DFT results

Zr₃AlC (zirconium aluminum carbide) (Pm3̄m, no. 221)
functional: HSE06
theoretical Eg: 0.00 eV

ordered Ba₀.₅Sr₀.₅O (P6̄m2, no. 187), superlattice period 3 + 3
functional: rigid-ion Morse (force field)
mean atomic volume: 18.9 A^3/atom

ZrNb₂Mn intermetallic (P4/mmm, no. 123)
functional: PBEsol
density of states within about 0.4 eV of the Fermi energy: 0.939 states/eV per atom

Zr₂Mn₂Zn₆CuHg (R3m, no. 160), superlattice period 1 + 1
functional: HSE06
density of states within about 0.4 eV of the Fermi energy: 0.455 states/eV per atom
spin polarization near the Fermi level: -62.00 %
largest local magnetic moment (spin contribution): 3.943 μB

Ta₅VPdAu intermetallic (Pm, no. 6), superlattice period 2 + 2
functional: PET-OMat-S (machine-learned potential)
E_f: -0.07 eV atom⁻¹

BaPbTi2S6 (P4/mmm), 1 + 1 superlattice
functional: TM
remark: doubtful: it includes the strain energy of another functional's geometry
E_f: -1.35 eV atom⁻¹

Sc₂SeSF₂ (P4mm, no. 99), superlattice period 1 + 1
functional: TASK
theoretical Eg: 1.37 eV

Ti₂AgAu intermetallic (Pmm2, no. 25), superlattice period 3 + 3
functional: v2-sregTM
total magnetic moment per atom: 0.54 μ_B/atom

tetragonal scheelite BiVO₄
functional: DD-RSH-CAM
theoretical Eg: 3.98 eV

Sc₂IrNi intermetallic (Fm3̄m, no. 225)
functional: RPA@PBEsol
remark: doubtful: it includes the strain energy of another functional's geometry
E_f: -0.82 eV atom⁻¹

antiperovskite Sr3SnO (Pm-3m)
functional: LDA
mean atomic volume: 25.4 A^3/atom

Y2Ir3Ga (R-3m)
functional: LDA+U
density of states within about 0.4 eV of the Fermi energy: 0.614 states/eV per atom

ordered YSi₁.₅Ge₁.₅ (C2/m, no. 12), superlattice period 2 + 2
functional: HSE06
density of states within about 0.4 eV of the Fermi energy: 0.295 states/eV per atom

Hf₂AuAl intermetallic (I4/mmm, no. 139)
functional: r2SCAN
mean atomic volume: 18.6 A^3/atom

BaCa₂Zn₂CdIn (R3̄m, no. 166), superlattice period 2 + 2
functional: rev-vdW-DF2
density of states within about 0.4 eV of the Fermi energy: 0.658 states/eV per atom

PrTiGe (praseodymium titanium germanide) (P4/nmm, no. 129)
functional: r2SCAN+SOC
total magnetic moment per atom: 1.23 μ_B/atom

Zr₂PtCo₃Si₄ (zirconium platinum cobalt silicide) (P4̄m2, no. 115)
functional: LDA
density of states within about 0.4 eV of the Fermi energy: 0.518 states/eV per atom

Zr₂SnPt intermetallic (C2/m, no. 12), superlattice period 2 + 2
functional: PBEsol
mean atomic volume: 20.7 A^3/atom

SrCuO2 (Cmcm)
functional: WC
density of states within about 0.4 eV of the Fermi energy: 0.178 states/eV per atom

TaNbB3 (C2/m), 2 + 2 superlattice
functional: PBEsol
E_f: -0.82 eV atom⁻¹

ordered Hf₀.₅Zr₀.₅CuSn₀.₅Si₀.₅P (Pmm2, no. 25), superlattice period 1 + 1
functional: PBEsol
E_f: -0.64 eV atom⁻¹

Mg₂RuIrZn₂ intermetallic (Amm2, no. 38), superlattice period 1 + 1
functional: PET-OMat-S (machine-learned potential)
bulk modulus: 118 GPa

CuIn₂AsS₂ (I4̄m2, no. 119)
functional: PET-OMat-S (machine-learned potential)
bulk modulus: 57 GPa

chalcopyrite CuBSe₂
functional: HSE06
mean atomic volume: 17.0 A^3/atom

MgLa₂N₂ (magnesium lanthanum nitride) (I4/mmm, no. 139)
functional: rMGGAC
density of states within about 0.4 eV of the Fermi energy: 0.329 states/eV per atom

ordered In₀.₅Ga₀.₅Se, free-standing 2D crystal, 2L, θ = 180°, Se-over-hollow registry
functional: r2SCAN+D3(BJ)
interlayer binding energy of the bilayer: 0.247 J m-2

RuSiTe4 (Pca21), 2 + 2 superlattice
functional: BEEF-vdW
E_f: 0.02 eV atom⁻¹

NbMoN (P4/nmm)
functional: TPSS
density of states within about 0.4 eV of the Fermi energy: 0.315 states/eV per atom

Ni₂Al₃ intermetallic (I4/mmm, no. 139)
functional: LAK
remark: doubtful: it includes the strain energy of another functional's geometry
E_f: -0.49 eV atom⁻¹
lab value: Ni2Al3 (δ, P-3m1): formation enthalpy = -282.6 kJ/mol

Al4N2PAs (Amm2)
functional: PET-OMat-S (machine-learned potential)
mean atomic volume: 15.5 A^3/atom

Bi₂VSbO₈ (I4̄, no. 82), superlattice period 1 + 1
functional: PBEsol
remark: doubtful
electron effective mass: 3.06 m_e

delafossite CuAlO₂ (R3̄m, no. 166)
functional: MACE-MPA-0+D3(BJ) (machine-learned potential)
mean atomic volume: 10.1 A^3/atom
lab value: volume = 10.04 Å³/atom (diffraction)